Computed values

CuAu-I-type MnPt was studied in revTPSS (remark: doubtful: the run may have ended in a false, metastable or unconverged electronic or spin state), where its D(E) averaged from about 0.4 eV below to about 0.4 eV above EF equals 0.504 states/eV per atom and its maximum site-projected spin moment equals 3.541 Bohr magnetons. Experiment gives it an ordered moment of 4.3 μB (powder, for Mn, 295 K, neutron diffraction). Sn3CuAu2 (P6_3/mcm, hexagonal) (biaxially strained by +1% in the (0001) plane) was studied in PBE, where its D(E) averaged from about 0.4 eV below to about 0.4 eV above EF equals 0.382 states/eV per atom, its strain energy Es equals 1.957 meV atom⁻¹ and its mean in-plane stress σ∥ (positive = tensile) equals 1.337 GPa. SrCoSO2 (P4/mmm) was studied in PBE, where its D(E) averaged from about 0.4 eV below to about 0.4 eV above EF equals 0.729 states/eV per atom and its maximum site-projected spin moment equals 1.951 Bohr magnetons. Within PBE, NbTiSi4 (C2/m) is found to have a D(E) averaged from about 0.4 eV below to about 0.4 eV above EF of 0.405 states/eV per atom. Within r2SCAN+rVV10, Mo3PtS8 (P-6m2) is found to have a D(E) averaged from about 0.4 eV below to about 0.4 eV above EF of 0.229 states/eV per atom. Within PBE, V4C3Si (P63/mmc) (on the lattice of Nb4C3Si) is found to have a D(E) averaged from about 0.4 eV below to about 0.4 eV above EF of 0.833 states/eV per atom. Within rev-vdW-DF2, FeBrI (R3m) is found to have a D(E) averaged from about 0.4 eV below to about 0.4 eV above EF of 0.980 states/eV per atom and a maximum site-projected spin moment of 3.387 Bohr magnetons. Within WC, FeMn3La4Si4 (Pmm2, orthorhombic) (biaxially strained by +3% in the (001) plane) is found to have a D(E) averaged from about 0.4 eV below to about 0.4 eV above EF of 0.973 states/eV per atom, a spin polarization P close to the Fermi level of -36.46 % and a maximum site-projected spin moment of 1.703 Bohr magnetons. Within PBE, Sc5Zr3Si8 (C2, monoclinic) is found to have a D(E) averaged from about 0.4 eV below to about 0.4 eV above EF of 0.489 states/eV per atom. Fe2GeSi (P-6m2) was studied in AM05, where its D(E) averaged from about 0.4 eV below to about 0.4 eV above EF equals 0.803 states/eV per atom, its spin polarization P close to the Fermi level equals -59.08 % and its maximum site-projected spin moment equals 1.192 Bohr magnetons. Within PBE, NaCl-type CuO is found to have a D(E) averaged from about 0.4 eV below to about 0.4 eV above EF of 0.766 states/eV per atom and a highest zone-center phonon frequency of the computed cell of 365.9 1/cm. MoW3GeSi7 (I4mm, tetragonal) (biaxially strained by -3% in the (110) plane) was studied in PBE, where its D(E) averaged from about 0.4 eV below to about 0.4 eV above EF equals 0.133 states/eV per atom, its strain energy Es equals 41.85 meV atom⁻¹ and its mean in-plane stress σ∥ (positive = tensile) equals -16.53 GPa. Cd6S3Se2Te (P4/mmm) (at 4 GPa) was studied in WC (remark: doubtful), where its D(E) averaged from about 0.4 eV below to about 0.4 eV above EF equals 0.159 states/eV per atom. Within PBEsol, β-Co (AFM, alternating (111) planes) is found to have a D(E) averaged from about 0.4 eV below to about 0.4 eV above EF of 2.166 states/eV per atom and a maximum site-projected spin moment of 0.000 Bohr magnetons. Experimentally, Co (cubic close-packed (fcc), nanocrystalline, Fm-3m) has an ordered moment of 1.8 μB (film, 21.6 nm, for Co, 300 K, SQUID magnetometry). Cd5Cu2 (P6_3/mmc, hexagonal) (-0.75% uniaxial strain parallel to [0001]) was studied in PBE+D3(BJ), where its D(E) averaged from about 0.4 eV below to about 0.4 eV above EF equals 0.233 states/eV per atom. Hf4Ti4Si5 (Cmmm) (+3% biaxial strain in the (001) plane, other dimensions held) was studied in WC, where its D(E) averaged from about 0.4 eV below to about 0.4 eV above EF equals 0.949 states/eV per atom.